DFT results

HSE06 run on Pt4Fe4Ga (I4/mmm) finished: DOS near EF (about ±0.2 eV) = 0.373 states/eV per atom, spin polarization around the Fermi energy = -37.68 %, maximum local spin moment = 3.430 Bohr magnetons
r2SCAN run on CoPd3 (I4/mmm) finished: magnetic moment = 0.74 μB/atom [experiment: CoPd3 (phase not stated): saturation moment per atom 0.85 μB (extrapolated to 0 K and infinite field, magnetic induction)]
r2SCAN run on In2B2Al3P7 (R3m) finished: V/N = 19.4 Å^3/atom
rVV10 run on Pd2Ni (I4/mmm), spin polarization neglected finished: V/N = 14.2 Å^3/atom
r2SCAN run on Hf2TiVO8 (Pmmm) (remark: doubtful: the run may have ended in a false, metastable or unconverged electronic or spin state) finished: formation energy from the elements = -3.38 eV/atom
GFN1-xTB (tight binding) run on In2Ga3P5 (Cm) finished: lowest optical-branch frequency at the BZ center (negative for an imaginary mode) = 56.93 cm⁻¹
LDA run on α-CF4 finished: V/N = 9.8 Å^3/atom [experiment: volume 13.28 Å³/atom (diffraction)]
r²SCAN+rVV10 run on CsCl-type CoSi (Pm-3m) finished: average electron speed at the Fermi level = 2.542 10⁵ m/s, spin polarization around the Fermi energy = -66.10 %, maximum local spin moment = 0.940 Bohr magnetons
r2SCAN run on Au2ZnSnS4 (I-42m) finished: 589 nm reflectivity = 24.15 %, refractive index at a wavelength of 589 nm = 2.716, extinction coefficient κ (λ = 589 nm) = 0.716, refractive index at a wavelength of 193 nm = 2.169, extinction coefficient κ (λ = 193 nm) = 1.575
r2SCAN run on WMoPd4 (P4/mmm), under +4.5% shear between [001] and [110] finished: theoretical band-gap energy = 0.00 eV
SOGGA11-X run on Al4SnSiTe2 (I-4), +2% equibiaxial strain in (001) finished: theoretical direct band gap = 3.074 eV
HSE06 run on CuScSe2 (P3m1) finished: formation energy from the elements = -1.34 eV/atom